Computed values

Task: estimate the r2SCAN result for SnB2TiO6 (space group #148) (+1.6% biaxial strain in the (11-20) plane, other dimensions held).
Answer: mean distance to the nearest neighbour 1.555 Å, shortest distance from B to its first shell of neighbours 1.377 Å and longest distance from B to its first shell of neighbours 1.380 Å

Task: estimate the r²SCAN+rVV10 result for Au (space group Fm-3m) (-1.5% biaxial strain in the (111) plane).
Answer: density of states within about 0.2 eV of the Fermi level 0.268 states/eV per atom, mean Fermi velocity 14.28 10⁵ m/s, Drude plasma energy (mean over directions) 9.199 eV, Drude plasma energy (in the basal plane) 9.251 eV, Drude plasma energy (along c) 9.096 eV and resistivity times mean free path, ρλ (mean over directions) 8.418 10⁻¹⁶ Ω m²
In the lab, unstrained Au (Fm-3m) shows a plasma energy of 9.02 eV (Drude fit to measurements, epsilon infinity taken as 1), a plasma energy of 9.03 eV (Drude fit by eye to infrared optical constants) and a plasma energy of 8.83 eV (optical constants).